PET-MAD-S 1.6 (machine-learned potential) gives B11 AgTi (P4/nmm) a cell volume per atom of 17.2 Å3/atom. Measurements on AgTi (P4/mmm) find a volume of 17.17 Å³/atom (diffraction).